Calculated properties

Q: What does r2SCAN+SOC give for Ag6CdGe in P4/mmm?
A: The volume is 17.6 Å³ per atom.

Task: estimate the HSE06 result for Ba<sub>2</sub>Ca<sub>2</sub>PBiS in #107.
Answer: volume 33.7 Å³ per atom

Task: estimate the r²SCAN result for Ag2Cu3PdSn2 in Pm.
Answer: volume 16.1 Å³ per atom

Task: estimate the HSE06 result for Ba<sub>4</sub>GeTeIBr in #10.
Answer: volume 43.1 Å³ per atom

In experiments on KCdN3O6 (R3), the volume is 13.80 Å³/atom (diffraction).
Task: estimate the PBEsol result for KCdN<sub>3</sub>O<sub>6</sub> in #146.
Answer: volume 13.7 Å³ per atom

Task: estimate the r²SCAN result for Mg2CoCuO6 in R3.
Answer: volume 9.5 Å³ per atom

Task: estimate the PBEsol result for Mg<sub>2</sub>CuAlS<sub>4</sub> in #121.
Answer: volume 20.3 Å³ per atom

Q: What does MACE-MPA-0+D3(BJ) (machine-learned potential) give for C<sub>2</sub>HCl<sub>5</sub> in #62 (+0.8% uniaxial strain parallel to [001])?
A: The volume is 21.8 Å³ per atom.

Q: What does PBEsol give for Pd<sub>2</sub>GeSi in #4 (remark: doubtful: it relaxed to a cell whose proportions differ from the given one's by over 8%)?
A: The volume is 14.9 Å³ per atom.

Task: estimate the PBEsol result for InAlSbAs in #160.
Answer: volume 28.6 Å³ per atom

Task: estimate the r2SCAN+D3(BJ) result for W<sub>4</sub>Te<sub>3</sub> in #166.
Answer: volume 19.8 Å³ per atom

Task: estimate the PET-OMat-S (machine-learned potential) result for NiRhAl<sub>4</sub> in #65.
Answer: volume 13.9 Å³ per atom

Q: What does SCAN give for Sr<sub>2</sub>ScAuO<sub>6</sub> in #225 (external pressure of 9 GPa)?
A: The volume is 12.3 Å³ per atom.

Q: What does r²SCAN give for MgTaCu<sub>4</sub> in #216 ((001) biaxial strain, ε = -0.75%)?
A: The volume is 13.5 Å³ per atom.

Task: estimate the PBEsol result for CuZnAs in #186.
Answer: volume 17.6 Å³ per atom

Q: What does vdW-DF3-opt1 give for InAl<sub>2</sub> in #139?
A: The volume is 20.1 Å³ per atom.